Computed values

At the AMSET without the carriers' screening of phonons (r2SCAN's bands fitted to HSE06's, with spin-orbit coupling) level, wurtzite-stannite Cu2ZnGeS4 (Pmn2_1) shows a fraction of hole scattering due to polar phonons in the pure crystal at 600 K of 96 %, a thermoelectric power factor (PF) anisotropy ratio, best/worst axis, with hole doping optimized for the best axis (AMSET, T = 600 K) of 1.5, a maximum p-type power factor along the best axis at 600 K from AMSET of 14.4 μW/(cm K²), a hole conductivity σ<sub>p</sub> from AMSET (10¹⁹ holes/cm³, 600 K) of 21 S/cm and a μ<sub>p</sub> from AMSET at 600 K and 10¹⁹ holes/cm³ of 13 cm2/V·s.
At the r2SCAN with the gap of HSE06, with independent particles level, LiLaNdSbO<sub>6</sub> (P-1) shows a film k at 193 nm of 0.15 and a film n at 193 nm of 2.66.
At the HSE06 level, spinel CuIn<sub>5</sub>S<sub>8</sub> shows a theoretical bandgap energy of 1.1 eV. Measurements on CuIn5S8 (alloy, Fd-3m) find a band gap of 1.3 eV (optical absorption).
According to r2SCAN, with independent particles, PrZn<sub>5</sub> (P6/mmm) has a film k at 365 nm of 3.68 and a film n at 365 nm of 2.37.
At the r2SCAN level, BaAu<sub>3</sub>Cd<sub>2</sub> (130) (Cmcm) shows a vacuum work function of 3.5 eV.
At the HSE06 level, HgIn<sub>4</sub>P<sub>4</sub>S (R3m) shows a theoretical bandgap energy of 1.2 eV.
At the r2SCAN level, CuRhSnS<sub>4</sub> (P4<sub>1</sub>22) shows a shear modulus G of 48 GPa and a Young modulus of 123 GPa.
At the HSE06 level, GdInSe<sub>2</sub> (R-3m) shows a theoretical bandgap energy of 1.3 eV.